As measured, Te (P3121) has an electron affinity of 4.44 eV (298 K). According to PBE+SOC, a (0001) slab of trigonal Te (slab thickness = 6.0 Å) has an electron affinity of 5.44 eV.
According to AM05, a N-for-O substitution (NO) (next to 2 Hf) in Ba$_2$HfZrO$_6$ in P4/mmm, #123 (site fraction 1/18) has a net spin moment of the cell of 1 μB and a largest spin moment on one atom of 0.635 μB.
According to SevenNet-l3i5 (machine-learned potential), PtCo3Al4 in P4/mmm has a shear modulus (Hill average) of 60.73 GPa, a Young's modulus (Hill average) of 164.1 GPa, an elastic constant C11 of 231.1 GPa, an elastic constant C12 of 153.8 GPa, an elastic constant C13 of 161.3 GPa and an elastic constant C33 of 234.2 GPa.
At the CHGNet 0.3.0 (machine-learned potential) level, a (110) slab of zinc-blende CdS (slab thickness = 10.3 Å) shows a surface energy of 0.23 J/m².
Experiment gives Al0.75Ga0.25N (alloy, wurtzite, P63mc) a band gap of 5.25 eV (film, 300 K, deep-UV photoluminescence). At the DFT (PBEsol) level, a C-for-N substitution (CN) in GaAl$_3$N$_4$ in P$\bar{4}$3m, #215 (doped with 25% carbon) shows a calculated widest gap near the Fermi level of 1.670 eV and a calculated gap between filled and empty levels of 0.000 eV.
At the rev-vdW-DF2 level, a Sb-for-Mo substitution (SbMo) in TaMoS$_2$Te$_2$ in P$\bar{6}$m2, #187 (site fraction 1/4) shows a substitution energy of 3.21 eV.
At the DFT (PBE) level, the (0001) surface of CaMg2Sb2 in P-3m1 (22.7 Å film) shows a calculated band gap of 1.06 eV.
At the LAK level, a (111) slab of antifluorite Na$_2$S in Fm$\bar{3}$m, #225 (slab thickness = 3.8 Å) shows an ionization potential of 4.25 eV.
At the DFT (PBE) level, a (11$\bar{2}$0) slab of TaNbCN in R3m, #160 (slab thickness = 4.7 Å) shows a density of states within about 0.2 eV of the Fermi level of 0.631 states/eV per atom.
Experiment gives In (I4/mmm) a mean surface energy of 0.6 J/m². At the DFT (LDA) level, a (001) slab of In in Cmce, #64 (slab thickness = 7.6 Å) (remark: doubtful: it includes the strain energy of another functional's geometry) shows a surface energy of 0.41 J/m².
At the GLLB-SC level, Cd4S2TeSe in I-42m shows a hole mass (harmonic mean over directions) of 0.284 m_e.
At the hybrid DFT (HSE06) level, a (11$\bar{2}$0) slab of Al$_2$NP in R3m, #160 (slab thickness = 10.3 Å) shows a calculated smallest direct gap of 1.624 eV.
According to PET-OMat-S+D3(BJ) (machine-learned potential), a neutral W vacancy in WSe2 in P63/mmc (under -4.5% of biaxial strain in the (0001) plane, 24-atom cell, Se-rich) has a formation energy of 2.56 eV.
At the DFT (PBEsol) level, the (11-20) surface of In2GaSb3 in P3m1 (4.5 Å film) shows a surface energy of 0.39 J/m².
According to DFT (PBE), Zr6CN3 in R3 has a lattice constant a of 5.683 Å and a lattice constant c of 15.83 Å.
Measurements on undoped ZrS2 (phase not stated) find a band gap of 1.68 eV (indirect). According to DFT (PBEsol), neutral interstitial Cu (Cu$_{i}$) in ZrS$_2$ in P2$_1$/c, #14 (24-site supercell) has a calculated widest gap near the Fermi level of 0.556 eV and a calculated gap between filled and empty levels of 0.000 eV.
When BaSi6 (Cmcm) is measured, the volume is 19.84 Å³/atom (293 K, diffraction). At the PET-MAD-S 1.6 (machine-learned potential) level, BaSi$_6$ in Cmcm, #63 shows a volume of 20.0 Å³ per atom.
According to vdW-DF-cx, a (001) slab of HfZr$_2$CN$_2$ in Immm, #71 (slab thickness = 14.7 Å) (remark: doubtful: it includes the strain energy of another functional's geometry) has a surface energy of 2.82 J/m².
According to DFT (LDA), SnCd2Te3 in I4/mmm has a density of states within about 0.2 eV of the Fermi level of 0.296 states/eV per atom.
According to PBE+D3(BJ), a sheet of Sb4SeS5 in Cm (2 layers) (remark: doubtful) has an ionization potential of 5.25 eV.
At the r2SCAN+D4 level, InGaAl2O6 in R3 shows a volume of 9.7 Å³ per atom.
At the DFT (PBEsol) level, a neutral Na interstitial (Na$_{i}$) in NaLiNb$_2$O$_6$ in R3, #146 (relative to the pure elements, supercell of 40 atoms) (remark: doubtful: it includes the strain energy of another functional's geometry) shows a formation energy of 0.49 eV.
According to DFT (PBE), AgCuBr2 in P3m1 has a lattice constant a of 4.173 Å, a lattice constant c of 7.154 Å, a density of 5.097 g/cm³, a mean distance to the nearest neighbour of 2.533 Å and a shortest distance between two atoms of 2.464 Å.
At the DFT (r2SCAN) level, an In-for-Ge substitution (InGe) (site 2 of 2) in Ge$_5$SiN$_8$ in I$\bar{4}$, #82 (site fraction 1/10) (remark: doubtful) shows a largest spin moment on one atom of 0.437 μB.
According to DFT (PBEsol), a neutral H interstitial in MoSi2-type Hf2Cu in I4/mmm (under -0.8% of biaxial strain in the (001) plane, 27-atom cell) has a density of states within about 0.4 eV of the Fermi level of 0.594 states/eV per atom.
At the DFT (PBEsol) level, Co4Si3Ge in Im-3m shows a net magnetic moment of 0.27 μB per atom.
At the DFT (LDA) level, a two-dimensional structure of Ti$_3$SnSe$_8$ in P$\bar{3}$m1, #164 (2L) shows a cleavage energy of 0.26 J/m².
According to DFT (PBEsol), TaSiC$_2$ in P3m1, #156 has a bulk modulus of 208 GPa.
According to DFT (r2SCAN), YScN$_2$ in C2/m, #12 has a calculated smallest direct gap of 1.050 eV.
At the DFT (PBEsol) level, bcc Hg shows a density of states within about 0.2 eV of the Fermi level of 0.209 states/eV per atom and a mean Fermi velocity of 9.723 10⁵ m/s.
At the DFT (PBEsol) level, an O-for-P substitution (OP) (next to 1 Al and 3 In) in InAl$_2$P$_2$As in P3m1, #156 (site fraction 1/8) (remark: doubtful: the moment doesn't fit the electron count, so bands are partly filled on this k-mesh) shows a net spin moment of the cell of 0.555 μB and a largest spin moment on one atom of 0.043 μB.
At the optB88-vdW level, S substituting for Te (next to 3 Pd) in PdPtTe2 in R3m (1 in 14) shows a density of states within about 0.4 eV of the Fermi level of 0.489 states/eV per atom.